First-principles data

Compound  Space group  Case  expt.  Method  Result
Ta<sub>2</sub>Ni<sub>7</sub>  C2/m  -  -  MGGAC  mean density of states in a window of roughly ±0.2 eV centred on E<sub>F</sub> 0.657 states/eV per atom
Mg<sub>2</sub>PN<sub>3</sub>  Cmc2<sub>1</sub>  -  -  hybrid DFT (HSE06)  strong-absorption onset (α = 10 μm⁻¹) 6.443 eV; 589 nm reflectivity 10.22 %; real part of the complex refractive index at 589 nm 1.940; optical extinction coefficient at a wavelength of 589 nm 0.000; real part of the complex refractive index at 193 nm 2.507; optical extinction coefficient at a wavelength of 193 nm 0.143
Ge  P43212  -  -  revPBE0  calculated minimum direct band gap 1.622 eV; median photon energy of the optical transitions 3.558 eV
Ta<sub>6</sub>NbWC<sub>4</sub>N<sub>4</sub>  Fmm2  +1% uniaxial strain along [010]  -  HSE12  calculated energy band gap 0.0 eV
BaCeCo<sub>2</sub>O<sub>6</sub>  P4/mmm  -  -  PET-OMat-S (machine-learned potential)  volume per atom 12 Å³ per atom
Sc<sub>2</sub>OsCu  P4/mmm  -  -  PET-OMat-S (machine-learned potential)  shear modulus (VRH average) 53.04 GPa; Hill-averaged Young's modulus 136.8 GPa; second-order elastic constant C<sub>11</sub> 204.7 GPa; second-order elastic constant C<sub>12</sub> 63.89 GPa; second-order elastic constant C<sub>13</sub> 77.60 GPa; second-order elastic constant C<sub>33</sub> 140.3 GPa
CdHg<sub>3</sub>S<sub>4</sub>  R3m  -  -  PET-MAD-S 1.6+D3(BJ) (machine-learned potential)  volume per atom 26 Å³ per atom
Li<sub>2</sub>ZnGeSe<sub>4</sub>  Pmn2<sub>1</sub>  -  Li2ZnGeSe4 (Pc): volume 23.15 Å³/atom (296 K, diffraction)  hybrid DFT (HSE06)  volume per atom 23 Å³ per atom